First-principles data

Within PBE, the point defect O$_{\mathrm{N}}$ in lithium nitride hydride (C2/c, No. 15) (1 in 4) is found to have a cell spin magnetic moment of 0.956 μ_B and a largest on-site spin moment of 0.021 μ_B.

Within HSEsol, ordered Mg$_{0.25}$Zn$_{0.75}$O (Pmm2, No. 25) is found to have a theoretical largest gap near E$_{F}$ of 2.823 eV and a theoretical energy separation between the highest filled and lowest empty states of 2.823 eV. Measurements on Mg0.25Zn0.75O (alloy, wurtzite, P63mc) find a band gap of 3.8 eV (film, 300 K, optical absorption).

Within PBE0@PBE, alpha-cristobalite silica (P4$_{1}$2$_{1}$2, No. 92) is found to have a theoretical largest gap near E$_{F}$ of 8.088 eV and a theoretical energy separation between the highest filled and lowest empty states of 8.088 eV. When SiO2 (quartz, P3121) is measured, the band gap is 9.0 eV (approximate).

CoCu (R$\bar{3}$m, No. 166) was studied in PBEsol, where its formation energy per atom equals 0.14 eV/atom.

The neutral point defect Va$_{\mathrm{Na}}$ in NaAg$_{2}$SbS$_{4}$ (I$\bar{4}$2m, No. 121) (32-atom cell) was studied in PBE, where its average outward relaxation of the first-neighbor shell around the defect equals -0.112 angstrom and its largest displacement of a host atom equals 0.126 angstrom.

Within PBEsol, the neutral point defect Sb$_{\mathrm{i}}$ in ordered InAs$_{0.5}$Sb$_{0.5}$ (P3m1, No. 156) (36-atom cell, from the pure elements) (remark: doubtful) is found to have an E$_{form}$ of 2.12 eV.

Within HSE06@PBE, the neutral point defect Va$_{\mathrm{S}}$ in aluminum sulfide (R$\bar{3}$c, No. 167) (30-atom cell) is found to have a theoretical largest gap near E$_{F}$ of 2.308 eV and a theoretical energy separation between the highest filled and lowest empty states of 2.308 eV. Measurements on undoped Al2S3 (wurtzite) find a band gap of 4.1 eV (298 K).

ordered ZnSe$_{0.2}$Te$_{0.8}$ (R3m, No. 160) was studied in r²SCAN, where its average electron effective mass equals 0.14 mₑ.

SiGe$_{3}$N$_{4}$O$_{2}$ (P1, No. 1) was studied in SevenNet-0+D3(BJ) (machine-learned potential), where its isotropic aggregate V$_{S}$ equals 3.785 km/s and its Debye temperature from elastic wave velocities equals 524.3 K.

Within r²SCAN, the (10-10) surface of RuNi (R-3m) (4.5 Å film) (remark: doubtful: it includes the strain energy of another functional's geometry) is found to have a surface formation energy of 2.72 J/m2.

Within rev-vdW-DF2, a nanosheet of gamma-gallium selenide (R3m, No. 160) (1 layer) is found to have an average nearest-neighbour interatomic distance of 2.467 angstrom, a vertical distance between the top and bottom atoms of 4.817 angstrom and a unit cell dimension a of 3.783 angstrom.

Li$_{2}$TaSbO$_{6}$(11$\bar{2}$0) (R$\bar{3}$, No. 148) (7.8 Å film) was studied in PBEsol, where its average nearest-neighbour interatomic distance equals 1.919 angstrom, its geometric slab thickness excluding atomic radii equals 7.389 angstrom and its minimum distance between any two atoms equals 1.805 angstrom.

Within GFN1-xTB (tight binding), As substituting for Se (site 3 of 4) in NbW2MoSe8 (P-6m2) (1 in 24) is found to have a DOS within ~0.4 eV of E$_{F}$ of 0.391 states/eV per atom.

Li$_{3}$PS$_{2}$Se$_{2}$(100) (P$\bar{4}$2$_{1}$m, No. 113) (9.2 Å film) was studied in LDA, where its theoretical electronic band gap equals 2.05 eV.

Nb substituting for Mo (next to 6 S) in Mo2S3Te (P3m1) (1 in 8) was studied in PBE+D3(BJ), where its substitutional energy equals -0.97 eV.

Within r2SCAN+rVV10, HfSeTe (P3m1, No. 156) is found to have a DOS within ~0.2 eV of E$_{F}$ of 0.145 states/eV per atom.

Within rVV10, CdAsSe3 (R-3) (remark: doubtful) is found to have a directionally averaged hole effective mass (harmonic mean) of 0.652 mₑ.

Within optB88-vdW, LiAg$_{2}$ (P$\bar{3}$m1, No. 164) is found to have a DOS within ~0.2 eV of E$_{F}$ of 0.284 states/eV per atom and an average electron speed at the Fermi level of 11.02 10⁵ m/s.

TiNbGeSi$_{3}$(100) (C2, No. 5) (6.3 Å film) was studied in r²SCAN, where its DOS within ~0.2 eV of E$_{F}$ equals 0.530 states/eV per atom.

Within LDA, tin antimonide (P4/mmm, No. 123) is found to have a DOS within ~0.2 eV of E$_{F}$ of 0.569 states/eV per atom.

Within HSE06, diamond-cubic germanium(001) (5.8 Å film, hydrogen-capped) is found to have a theoretical electronic band gap of 2.65 eV.

ScHf$_{3}$ZrAlN$_{2}$ (P3m1, No. 156) was studied in PBE+rVV10L, where its DOS within ~0.4 eV of E$_{F}$ equals 0.647 states/eV per atom.

Within HSE06@PBE, β-InGaO$_{3}$(100) (19.1 Å film) (remark: doubtful: differences from other cells or methods may come from unequal k-meshes, smearings or other settings) is found to have a theoretical electronic band gap of 3.34 eV. As measured, bulk InGaO3 (β-Ga2O3 type, C2/m) has a band gap of 3.3 eV (approximate).

Within PBE, TiNiGeSi (Pmn21) is found to have a unit cell dimension a of 3.874 angstrom, a b-axis lattice constant of 5.661 angstrom, a lattice constant c of 5.098 angstrom, a mass per unit volume of 6.158 g/cm³, an average nearest-neighbour interatomic distance of 2.434 angstrom and a minimum distance between any two atoms of 2.347 angstrom.